Computed values

Crystal & Space group & System & Method & Remark & Result & measured \\
\hline
tetragonal W$_{3}$Ru$_{4}$Ti & I4/mmm, No. 139 & - & r²SCAN+rVV10+SOC & - & DOS within ~0.2 eV of E$_{F}$ 0.591 states/eV per atom & - \\
tetragonal Pt$_{3}$AgIn$_{2}$ & P4/mmm, No. 123 & - & DFT-PBEsol & doubtful: two programs disagree under PBEsol & index of refraction at 589 nm 2.811 & - \\
triclinic PdS$_{2}$Br$_{6}$ & P-1, No. 2 & under 2 GPa & DFT (LDA) & - & computed bandgap 0.7 eV & - \\
zinc-blende cadmium sulfide & F-43m, No. 216 & under uniaxial strain of +3% in the [110] direction & DFT (LDA) & - & atomic volume 24 Å^3/atom & unstrained CdS (F-43m): volume = 24.81 Å³/atom (diffraction) \\
monoclinic InCu$_{3}$Se$_{2}$ & C2/m, No. 12 & - & HISS & - & computed bandgap 1.0 eV & - \\
Ta5NbMo6 & Immm & -4.5% biaxial strain in the (100) plane, other dimensions held & DFT-PBEsol & - & DOS within ~0.4 eV of E$_{F}$ 0.584 states/eV per atom; strain energy 131.5 meV per atom; mean in-plane stress (negative in compression) -31.59 GPa & - \\
Pb2CdSn2S5 & R3m & - & DFT-r2SCAN & - & heat of formation -0.6 eV atom⁻¹ & - \\
tetragonal ordered Hf$_{0.25}$Zr$_{0.75}$O$_{2}$ & I-42m, No. 121 & biaxial ε$_{∥}$ = -0.75%, (100) plane & DFT-r2SCAN & - & atomic volume 11 Å^3/atom & - \\
FeCo4Ni3 & Pmm2 & - & DFT-PBEsol & - & D$_{calc}$ 9.249 g/cc; mean nearest-neighbour (NN) spacing 2.439 angstrom; unit-cell edge length a 2.449 angstrom; b 3.484 angstrom; unit-cell parameter c 9.840 angstrom; Fe-site bond length averaged over the 12 nearest neighbours 2.467 angstrom & - \\
rhombohedral CB$_{4}$Cl$_{6}$O & R3m, No. 160 & under 1 GPa & G0W0+BSE & - & E$_{B}$ of the lowest-lying direct exciton 2.206 eV; energy of the first bright exciton 5.004 eV; refractive index at λ = 589 nm from the Bethe–Salpeter equation 1.760 & - \\
BaHfSb2O8 & C2/m & +1.5% biaxial strain in the (001) plane, other dimensions held & DFT-HSE06 & - & computed bandgap 4.3 eV & - \\
NaNbO3 & P4mm & +5.4% shear strain between [001] and [110] & DFT-PBEsol & - & strain energy 5.610 meV per atom; σ$_{shear}$ 3.081 GPa & - \\
TiNiAgAl & F-43m & - & HSE12s & - & DOS within ~0.2 eV of E$_{F}$ 0.412 states/eV per atom; avg. Fermi velocity v$_{F}$ 3.777 10⁵ m/s; isotropic shear modulus μ (Hill approximation) 31.58 GPa; Hill Young's modulus E$_{H}$ 87.87 GPa; elastic tensor component C$_{11}$ 210.3 GPa; elastic tensor component C$_{12}$ 63.45 GPa & - \\
rhombohedral Pd$_{3}$Pt$_{2}$Ni$_{3}$ & R3m, No. 160 & FM spin arrangement & DFT-r2SCAN & - & atomic volume 14 Å^3/atom & - \\
tetragonal Sc$_{5}$Ag$_{4}$Al & P4/mmm, No. 123 & - & OFR2 & doubtful: the average over energy may be far from the value at the Fermi level itself, and can even change the other way & DOS within ~0.2 eV of E$_{F}$ 0.686 states/eV per atom & - \\
Sc5Pt4Hg & P4/mmm & - & DFT-PBEsol & - & DOS within ~0.2 eV of E$_{F}$ 0.633 states/eV per atom & - \\
tetragonal MgLi$_{2}$SiS$_{4}$ & I-42m, No. 121 & in the unit cell of MgLi$_{2}$SiSe$_{4}$ & HSEsol & - & strong-absorption edge at α = 10 × 10⁴ cm⁻¹ 4.774 eV; 589 nm reflectivity 11.70 %; index of refraction at 589 nm 2.039; extinction coefficient at 589 nm 0.000; index of refraction at 193 nm 2.533; extinction coefficient at 193 nm 1.048 & - \\
orthorhombic MgSiN2 & Pna21 & -0.8% uniaxial strain along [001] & DFT-PBEsol & - & m$_{h}$* (harmonic average over directions) 1.387 mₑ; strain energy 0.612 meV per atom; σ (uniaxial, tension positive) -2.164 GPa & - \\
trigonal LuHBrI & P-3m1, No. 164 & P-3m1 site ordering, fraction of unlike pairs = 25% & PET-OMat-S (machine-learned potential) & doubtful: it includes the strain energy of another functional's geometry & heat of formation -1.4 eV atom⁻¹ & - \\
monoclinic RuMo$_{3}$ & P2$_{1}$/m, No. 11 & under 12 GPa & SCAN & - & computed bandgap 0.0 eV & RuMo3 (phase not stated) at ambient pressure: band gap = 0 eV (a metal, no gap) \\
monoclinic Pd$_{4}$AuNiSn$_{4}$ & Pm, No. 6 & - & r²SCAN+rVV10 & - & heat of formation -0.3 eV atom⁻¹ & - \\
Fe4CoPd2Ni & P4/mmm & - & EAM (force field) & without LO-TO splitting & maximum zone-center phonon frequency (no LO-TO splitting) 257 cm^-1 & - \\
trigonal TiW$_{2}$O$_{8}$ & P-3m1, No. 164 & - & DFT (LDA) & doubtful: it includes the strain energy of another functional's geometry & heat of formation -2.6 eV atom⁻¹ & - \\
rhombohedral Ti$_{6}$NO & R-3, No. 148 & - & r²SCAN+rVV10 & doubtful: it includes the strain energy of another functional's geometry & heat of formation -1.3 eV atom⁻¹ & - \\